First-principles data

## Ga5P2As2Sb (space group I-4m2, #119)
DFT-PBEsol results
remark: without LO-TO splitting
highest phonon wavenumber at q = 0 (without LO–TO splitting): 350 cm-1

## Al4SeS3 (space group Pm, #6)
PET-OMat-S (machine-learned potential) results
remark: without LO-TO splitting
highest phonon wavenumber at q = 0 (without LO–TO splitting): 464 cm-1

## Zn2SeS (space group P3m1, #156)
r2SCAN+D3(BJ)-ATM results
remark: without LO-TO splitting
highest phonon wavenumber at q = 0 (without LO–TO splitting): 338 cm-1

## rutile hafnium(IV) oxide (space group P42/mnm, #136)
DFT-r2SCAN results
remark: without LO-TO splitting
highest phonon wavenumber at q = 0 (without LO–TO splitting): 801 cm-1
measured: HfO2 (P21/c): highest zone-centre phonon 773 cm⁻¹ (Raman scattering)

## BiTiO3 (space group Pm-3m)
PET-OMat-S (machine-learned potential) results
remark: without LO-TO splitting
highest phonon wavenumber at q = 0 (without LO–TO splitting): 485 cm-1

## CsSb2 (space group Fd-3m, #227)
PET-OMAD-S (machine-learned potential) results
remark: without LO-TO splitting
highest phonon wavenumber at q = 0 (without LO–TO splitting): 96 cm-1

## In2GaBi3 (space group Imm2, #44)
PET-MAD-S 1.6 (machine-learned potential) results
remark: without LO-TO splitting
highest phonon wavenumber at q = 0 (without LO–TO splitting): 174 cm-1

## MgCuF4 (space group Cmmm)
PET-OMat-S (machine-learned potential) results
remark: without LO-TO splitting
highest phonon wavenumber at q = 0 (without LO–TO splitting): 501 cm-1

## wurtzite AlP (space group P63mc), +2% uniaxial strain along [1-100], other dimensions held
DFT-PBEsol results
remark: without LO-TO splitting
highest phonon wavenumber at q = 0 (without LO–TO splitting): 422 cm-1

## WMoS2Se2 (space group P-6m2), at 8 GPa
GFN1-xTB (tight binding) results
remark: without LO-TO splitting
highest phonon wavenumber at q = 0 (without LO–TO splitting): 422 cm-1

## hafnium(III) nitride (space group P63/mmc, #194)
DFT-r2SCAN results
remark: without LO-TO splitting
highest phonon wavenumber at q = 0 (without LO–TO splitting): 656 cm-1

## tiemannite (mercury(II) selenide), +1.5% biaxial strain in the (001) plane
DFT-PBEsol results
remark: without LO-TO splitting
highest phonon wavenumber at q = 0 (without LO–TO splitting): 125 cm-1
measured: unstrained HgSe (F-43m): highest zone-centre phonon 132 cm⁻¹ (far-infrared reflectivity)

## fluorite-type lutetium dihydride, +1.5% biaxial strain in the (110) plane
DFT-PBEsol results
remark: without LO-TO splitting
highest phonon wavenumber at q = 0 (without LO–TO splitting): 1183 cm-1
measured: unstrained LuH2 (Fm-3m): highest zone-centre phonon 1200 cm⁻¹ (powder, Raman spectroscopy)

## rock-salt rubidium bromide
DFT-PBEsol results
remark: without LO-TO splitting
highest phonon wavenumber at q = 0 (without LO–TO splitting): 88 cm-1
measured: RbBr (Fm-3m): highest zone-centre phonon 88 cm⁻¹ (film, far-infrared transmission)

## MnCo3 (space group Pm-3m, #221), on the lattice of TiCo3
DFT-PBE results
remark: without LO-TO splitting
highest phonon wavenumber at q = 0 (without LO–TO splitting): 276 cm-1

## wurtzite cadmium(II) telluride (space group P63mc, #186), at 0.5 GPa
Stillinger-Weber (force field) results
remark: without LO-TO splitting
highest phonon wavenumber at q = 0 (without LO–TO splitting): 206 cm-1
measured: CdTe (F-43m) at ambient pressure: highest zone-centre phonon 141 cm⁻¹ (Raman scattering)

## spinel trihafnium tetranitride
MACE-MPA-0 (machine-learned potential) results
remark: without LO-TO splitting
highest phonon wavenumber at q = 0 (without LO–TO splitting): 691 cm-1

## B2 LuIr
DFT-PBEsol results
remark: without LO-TO splitting
highest phonon wavenumber at q = 0 (without LO–TO splitting): 133 cm-1

## Ir2Cu (space group I4/mcm)
DFT-PBEsol results
remark: without LO-TO splitting
highest phonon wavenumber at q = 0 (without LO–TO splitting): 461 cm-1

## Heusler LiAg2In (space group Fm-3m, #225)
CHGNet 0.3.0 (machine-learned potential) results
remark: without LO-TO splitting
highest phonon wavenumber at q = 0 (without LO–TO splitting): 192 cm-1

## PbGeCSi (space group P3m1, #156)
DFT (LDA) results
remark: without LO-TO splitting
highest phonon wavenumber at q = 0 (without LO–TO splitting): 734 cm-1

## 1T-platinum(IV) selenide
optB88-vdW results
remark: doubtful: it relaxed to a cell whose proportions differ from the given one's by over 8%; without LO-TO splitting
highest phonon wavenumber at q = 0 (without LO–TO splitting): 216 cm-1

## TaNbP2 (space group Imm2, #44)
DFT-PBE results
remark: without LO-TO splitting
highest phonon wavenumber at q = 0 (without LO–TO splitting): 392 cm-1

## lithium hydride (space group Fm-3m, #225)
MACE-MPA-0 (machine-learned potential) results
remark: without LO-TO splitting
highest phonon wavenumber at q = 0 (without LO–TO splitting): 666 cm-1
measured: highest zone-centre phonon 592 cm⁻¹ (zone-centre TO phonon)

## Ge3Si (space group C2/m, #12), -3% biaxial strain in the (001) plane
DFT-PBEsol results
remark: without LO-TO splitting
highest phonon wavenumber at q = 0 (without LO–TO splitting): 488 cm-1

## LuNi2Si2 (space group I4/mmm)
DFT-PBEsol results
remark: without LO-TO splitting
highest phonon wavenumber at q = 0 (without LO–TO splitting): 437 cm-1

## alpha-GeTe (space group R3m), -0.8% biaxial strain in the (0001) plane
DFT (LDA) results
remark: without LO-TO splitting
highest phonon wavenumber at q = 0 (without LO–TO splitting): 140 cm-1
measured: unstrained GeTe (rhombohedral, R3m): highest zone-centre phonon 122 cm⁻¹ (A1 mode, Raman)

## magnesium aluminium oxide spinel (space group Fd-3m, #227)
DFT-PBEsol results
remark: without LO-TO splitting
highest phonon wavenumber at q = 0 (without LO–TO splitting): 746 cm-1
measured: highest zone-centre phonon 768 cm⁻¹ (cubic spinel, single crystal, confocal Raman)

## Mg2PCl (space group R3m)
vdW-DF-cx results
remark: without LO-TO splitting
highest phonon wavenumber at q = 0 (without LO–TO splitting): 388 cm-1

## L12 Pt3Al, on the lattice of Pt3Ni
PET-OMat-S (machine-learned potential) results
remark: without LO-TO splitting
highest phonon wavenumber at q = 0 (without LO–TO splitting): 223 cm-1

## anti-CdCl2-type dicesium oxide, -1% biaxial strain in the (0001) plane
DFT-PBEsol results
remark: without LO-TO splitting
highest phonon wavenumber at q = 0 (without LO–TO splitting): 295 cm-1

## Ga4TeSe2S (space group P3m1)
PET-OMat-S+D3(BJ) (machine-learned potential) results
remark: without LO-TO splitting
highest phonon wavenumber at q = 0 (without LO–TO splitting): 314 cm-1